First-principles data

When CsGaO2 [Fd-3m] (at 10 GPa) is calculated with DFT (LDA), the volume is 17.4 Å³ per atom.

We ran PET-OMAD-S (machine-learned potential) on chalcopyrite MgSiP$_{2}$ and found that its volume is 20.7 Å³ per atom. Experimentally, it has a volume of 20.65 Å³/atom (diffraction).

When Ga$_{3}$Al$_{2}$P$_{5}$ [I$\bar{4}$m2, tetragonal] is calculated with GFN1-xTB (tight binding), the volume is 22.0 Å³ per atom.

When chalcopyrite CuAlS$_{2}$ (uniaxial [001] strain of +2%) is calculated with DFT (LDA), the volume is 17.8 Å³ per atom. In experiments on unstrained CuAlS2 (I-42d), the volume is 18.57 Å³/atom (diffraction).

When CoNiB [Ima2, orthorhombic] ((001) in-plane biaxial strain of -1%) is calculated with MACE-MPA-0 (machine-learned potential), the volume is 8.6 Å³ per atom.

We ran MACE-MPA-0 (machine-learned potential) on La$_{2}$YTi$_{3}$O$_{9}$ [P4/mmm, tetragonal] and found that its volume is 12.2 Å³ per atom.

We ran DFT-PBE on Ca$_{6}$SnPbO$_{2}$ [Fm$\bar{3}$m, cubic] and found that its volume is 23.0 Å³ per atom.

We ran DFT-PBE on La$_{4}$O$_{4}$SSe [P2/m, monoclinic] ((001) in-plane biaxial strain of +3.6%) and found that its volume is 21.5 Å³ per atom.

We ran MACE-MPA-0 (machine-learned potential) on spinel Co3Se4 [Fd-3m] and found that its volume is 17.5 Å³ per atom. Experimentally, Co3Se4 (C2/m) has a volume of 16.40 Å³/atom (diffraction).

When Ga$_{2}$AlP$_{2}$N [P3m1, trigonal] ((11$\bar{2}$0) in-plane biaxial strain of -1%) is calculated with DFT-PBEsol, the volume is 16.9 Å³ per atom.

When LaIrGe$_{3}$ [I4mm, tetragonal] is calculated with DFT (LDA), the volume is 19.4 Å³ per atom.

When NiSi$_{2}$ [Fm$\bar{3}$m, cubic] is calculated with LAK, the volume is 13.3 Å³ per atom. As measured, it has a volume of 13.17 Å³/atom (diffraction).

When HfZrO$_{4}$ [Pc, monoclinic] is calculated with PET-MAD-S 1.6 (machine-learned potential), the volume is 11.3 Å³ per atom.

We ran rev-vdW-DF2 on HfPtSe$_{4}$ [P2/m, monoclinic] ((100) in-plane biaxial strain of -3%) and found that its volume is 22.9 Å³ per atom.

When Ba2PCl [R-3m] (-0.8% uniaxial strain along [11-20]) is calculated with revPBE+D3(BJ), the volume is 34.8 Å³ per atom. When unstrained Ba2PCl (R-3m) is measured, the volume is 35.15 Å³/atom (diffraction).

When CuRh$_{2}$N$_{2}$Cl$_{2}$ [R3m, rhombohedral] ((11$\bar{2}$0) in-plane biaxial strain of +0.75%) is calculated with DFT-PBEsol, the volume is 13.8 Å³ per atom.